Computed values

When Mg2PtPd (I4/mmm) is calculated with PET-MAD-S 1.6 (machine-learned potential) (remark: doubtful: it relaxed to a cell whose proportions differ from the given one's by over 8%), the V/N is 15.6 Å³/atom. We ran PET-MAD-S 1.6 (machine-learned potential) on half-Heusler LiCdSb and found that its V/N is 24.8 Å³/atom. We ran MACE-MPA-0 (machine-learned potential) on Li5CuO4 (C2/m) (-1.5% biaxial strain in the (100) plane) and found that its V/N is 9.9 Å³/atom. Measurements on PdSe2 (Pbca) at ambient pressure find a volume of 21.20 Å³/atom (diffraction). When PdSe2 (P21/c) (P = 2 GPa) is calculated with PBEsol, the V/N is 19.7 Å³/atom. We ran PBEsol on Al3P2Sb (I-4m2) (-2% biaxial strain in the (001) plane) and found that its V/N is 22.6 Å³/atom. We ran r2SCAN+SOC on Ag4Li2InGa (P4/mmm) and found that its V/N is 16.7 Å³/atom. We ran SCAN+rVV10 on MgZnO2 (P-3m1) and found that its V/N is 9.4 Å³/atom. We ran vdW-DF2 on Mg4SSe3 (Pm-3m) (-1% [001] uniaxial strain) and found that its V/N is 21.0 Å³/atom. Experimentally, unstrained SiS2 (I-42d) has a volume of 21.34 Å³/atom (diffraction). We ran HSE06+D3 on HP1-SiS2 (P21/c) (+2.4% uniaxial strain along [010]) and found that its V/N is 24.1 Å³/atom. Experiment gives unstrained WP2 (C2/m) a volume of 14.60 Å³/atom (diffraction). When monoclinic WP2 (-3% [100] uniaxial strain) is calculated with PET-MAD-S 1.6 (machine-learned potential), the V/N is 14.5 Å³/atom. When In5GaP2Sb4 (Cm) is calculated with PET-MAD-S 1.6 (machine-learned potential), the V/N is 30.6 Å³/atom. When Mg3Zn2O5 (Immm) (P = 2 GPa) is calculated with PBEsol, the V/N is 9.4 Å³/atom. As measured, FeAs2 (Pnnm) at ambient pressure has a volume of 15.24 Å³/atom (diffraction). When loellingite FeAs2 (P = 4 GPa) is calculated with PBEsol, the V/N is 14.4 Å³/atom. As measured, CsO3Cl (R3m) has a volume of 19.67 Å³/atom (298 K, diffraction). When CsO3Cl (R3m) is calculated with MACE-MPA-0 (machine-learned potential), the V/N is 21.7 Å³/atom. Measurements on Cu2HgGeS4 (I-42m) find a volume of 19.84 Å³/atom (diffraction). We ran MACE-MPA-0+D3(BJ) (machine-learned potential) on stannite Cu2HgGeS4 (I-42m) and found that its V/N is 19.7 Å³/atom. We ran LDA on RbLiSe (P4/nmm) and found that its V/N is 24.5 Å³/atom. We ran PBEsol on GaAl3N4 (C2/m) (under biaxial strain of -1.5% in the (001) plane) and found that its V/N is 8.4 Å³/atom. When IrAgCu2 (P4/mmm) (P = 5 GPa) is calculated with PET-OMat-S (machine-learned potential), the V/N is 13.6 Å³/atom. We ran r2SCAN on SrMoSe4 (I41/a) and found that its V/N is 30.0 Å³/atom. When Ga3AlN4 (I-42m) is calculated with PBEsol, the V/N is 11.1 Å³/atom. We ran PBEsol on Al3GaO4 (C2) and found that its V/N is 12.8 Å³/atom. When CuAuCdGeS3Te (P1) (P = 1 GPa) is calculated with MACE-MPA-0 (machine-learned potential), the V/N is 23.5 Å³/atom. We ran PET-OMat-S+D3(BJ) (machine-learned potential) on Rb2LiRhF6 (Fm-3m) and found that its V/N is 14.1 Å³/atom. We ran GFN1-xTB (tight binding) on SnSi5 (I-4m2) (-1.5% [001] uniaxial strain) and found that its V/N is 23.3 Å³/atom.